(101) SrGaAlSe₄ surface (space group P4/nbm, no. 125), 4.8 Å thick film / r²SCAN+rVV10 / ionization energy: 5.8 eV
Sc$_6$TaO$_{12}$ (space group R-3), (11-20)-oriented surface, d$_{slab}$ = 9.2 Å / GAM / ionization energy: 5.2 eV
Sb$_2$STe$_2$ (space group P2/m), 2D form, 3L / rev-vdW-DF2 / ionization energy: 5.1 eV
Cs2NH5 (space group Cm), (010) surface, 8.8 Å film / BLYP+D3(BJ) / ionization energy: 2.7 eV
CaSnTeO$_6$ (space group P312), (11-20)-oriented surface, d$_{slab}$ = 10.6 Å / GGA-PBEsol / ionization energy: 7.0 eV
K$_2$TeBr$_4$I$_2$ (space group C2/m), (001)-oriented surface, d$_{slab}$ = 12.9 Å / GGA-PBEsol / ionization energy: 5.9 eV
LuScS$_2$Br$_2$, 2D form / r²SCAN+D3(BJ) (remark: doubtful) / ionization energy: 7.1 eV
CdGaSbTe (space group R3m), (11-20)-oriented surface, d$_{slab}$ = 6.6 Å / TASK / ionization energy: 5.1 eV
Ga$_5$AlN$_3$As$_3$ (space group P31m), (10-10)-oriented surface, d$_{slab}$ = 5.3 Å / vdW-DF-cx / ionization energy: 5.1 eV
ordered SrZnGe$_{0.5}$Sn$_{0.5}$ (space group P-6m2), (11-20)-oriented surface, d$_{slab}$ = 8.9 Å / MS-PBEl / ionization energy: 3.4 eV
MgLa$_2$ZrO$_6$ (space group P2$_1$/c), (010)-oriented surface, d$_{slab}$ = 11.5 Å / TM / ionization energy: 5.5 eV
InGaS$_2$Se (space group Cm), (010)-oriented surface, d$_{slab}$ = 3.8 Å / r2SCAN meta-GGA / ionization energy: 6.3 eV
CdZn$_2$Te$_3$ (space group Imm2), (010)-oriented surface, d$_{slab}$ = 19.7 Å / HSE06 hybrid DFT / ionization energy: 5.7 eV
SrB2C2, (100) film, about 8 Å thick ({110} on the underlying tetragonal axes) / MGGAC / ionization energy: 4.4 eV
Sn$_3$S$_4$Se$_2$ (space group R3), 2D form, 1 layer thick / MS-PBEl (remark: doubtful) / ionization energy: 6.4 eV
Cd$_4$SnSe$_5$ (space group I4/mmm), (100)-oriented surface, d$_{slab}$ = 8.1 Å / HSE06 hybrid DFT (remark: doubtful: this k-mesh is coarse for a metal) / ionization energy: 5.6 eV
Pb$_2$SnSe$_3$ (space group Cmmm), (100)-oriented surface, d$_{slab}$ = 9.1 Å / r²SCAN+rVV10 / ionization energy: 4.2 eV
ordered CuIn$_{0.5}$Al$_{0.5}$Te$_2$ (space group I-42m), (100)-oriented surface, d$_{slab}$ = 9.1 Å / HSE06 hybrid DFT / ionization energy: 5.0 eV
BaBePH (space group P3m1), (11-20)-oriented surface, d$_{slab}$ = 6.0 Å / GGA-PBEsol / ionization energy: 3.7 eV
ZnMoO4 (space group P2/c), (110) surface, 7.2 Å film / TASK / ionization energy: 8.2 eV
CuGeO$_3$ (space group P2$_1$/c), (010)-oriented surface, d$_{slab}$ = 13.5 Å / r2SCAN meta-GGA / ionization energy: 7.0 eV
Sr$_2$ZrSnO$_6$ (space group P2$_1$/c), (010)-oriented surface, d$_{slab}$ = 8.7 Å / GGA-PBEsol / ionization energy: 6.0 eV
ScTaO$_4$ (space group P2/m), 2D form, 1 layer thick / r²SCAN+D3(BJ) / ionization energy: 8.4 eV
TeS$_2$ (space group C2), 2D form, 2L / r²SCAN+D4 / ionization energy: 5.8 eV
ordered Sr$_{0.5}$Ca$_{0.5}$O$_2$ (space group C2/m), (010)-oriented surface, d$_{slab}$ = 9.5 Å / r2SCAN meta-GGA / ionization energy: 3.9 eV
HfZrPtSe$_6$ (space group Cm), 2D form, 1 layer thick / rVV10 / ionization energy: 5.5 eV
As$_2$O$_3$ (space group C2), 2D form, 1 layer thick / r²SCAN+rVV10 / ionization energy: 6.3 eV
BaGeAs$_2$ (space group I-42d), (110)-oriented surface, d$_{slab}$ = 15.8 Å / r²SCAN+D3(BJ)-ATM / ionization energy: 3.8 eV
YCuS$_2$ (space group Pnma), (100)-oriented surface, d$_{slab}$ = 19.9 Å / r2SCAN meta-GGA / ionization energy: 5.6 eV
SrSnO$_3$ (space group R-3c), (11-20)-oriented surface, d$_{slab}$ = 11.5 Å / HSE06 hybrid DFT / ionization energy: 7.2 eV; vs experiment: SrSnO3 (Pnma): ionisation energy = 7.923 eV (film, 11 nm, in situ UPS)
YZnAsO (space group R-3m), (11-20)-oriented surface, d$_{slab}$ = 5.9 Å / r2SCAN meta-GGA / ionization energy: 4.3 eV
LaBrI$_2$ (space group P2$_1$/m), (010)-oriented surface, d$_{slab}$ = 11.4 Å / vdW-DF2 / ionization energy: 6.2 eV